Simulation summary

* 2H-SnS2 [P-3m1], on the r2SCAN+rVV10 structure: LC-ωPBE computed band gap 7.0 eV; vs experiment: band gap = 2.31 eV
* vacancy-ordered double perovskite Cs2TeBr6 [Fm-3m], on the r2SCAN+rVV10 structure: evGW0 computed smallest valence-to-conduction band separation at the same k-point 3.87 eV
* orthorhombic SiSe2 [Ibam], on the r2SCAN+rVV10 structure: PBEsol-1/2 computed band gap 2.5 eV; vs experiment: SiSe2 (phase not stated): band gap = 2.4 eV
* monoclinic NaSbS2 [C2/c]: SCAN average volume per atom 24 Å3/atom; vs experiment: NaSbS2 (P-1): volume = 23.95 Å³/atom (diffraction)
* rock-salt CaO [Fm-3m]: HSE06 polycrystalline shear modulus G 80.4 GPa, E (polycrystalline average) 195 GPa, ν_iso 0.215, elastic modulus C11 220 GPa, elastic modulus C12 61.4 GPa, elastic modulus C13 61.4 GPa; vs experiment: shear modulus = 81 GPa, Young's modulus = 200 GPa (ceramic), Poisson's ratio = 0.21 (lime), C11 = 224 GPa (cubic), C12 = 60 GPa (lime, single crystal, 298 K)
* Sr2Nb2O7 [Cmc21]: PBEsol electronic contribution to the dielectric constant 4.83
* gamma-CuI: r²SCANh electronic contribution to the dielectric constant 5.17; vs experiment: electronic permittivity = 5.5 (zincblende)
* Bi2Ge3O9 [P63/m]: RPBE unit cell dimension a 7.276 angstrom, unit-cell parameter c 10.460 angstrom; vs experiment: a = 7.006, c = 9.786 Å (diffraction)
* YAG (Y₃Al₅O₁₂) [Ia-3d, No. 230]: PBEsol elastic modulus C33 320 GPa, elastic modulus C44 107 GPa, elastic modulus C66 107 GPa; vs experiment: C44 = 115 GPa (ultrasonic velocities)
* Bi₆Cu₃S₁₀I [Pnma, No. 62]: B3LYP (remark: it relaxed far from the starting structure) computed smallest valence-to-conduction band separation at the same k-point 1.62 eV
* BaFe₂Se₃ [Pnma, No. 62]: HSE06+D3 (remark: in its own antiferromagnetic order) magnetization M 0.0 μ_B/atom
* MgNi3C [Pm-3m]: HSE06 unit cell dimension a 3.777 angstrom; vs experiment: a = 3.811 Å (cubic antiperovskite)
* Ag₃CuS₂ [I4₁/amd, No. 141]: PBE unit cell dimension a 8.909 angstrom, unit-cell parameter c 11.647 angstrom; vs experiment: a = 8.671, c = 11.757 Å (diffraction)
* Hf₃Si₂ [P4/mbm, No. 127]: revPBE formation energy -0.8 eV/atom
* α-V₂O₅: vdW-DF2 average volume per atom 14 Å3/atom; vs experiment: volume = 12.80 Å³/atom (292 K, diffraction)
* BiTeCl [P6₃mc, No. 186]: r2SCAN cohesive energy per atom 2.63 eV/atom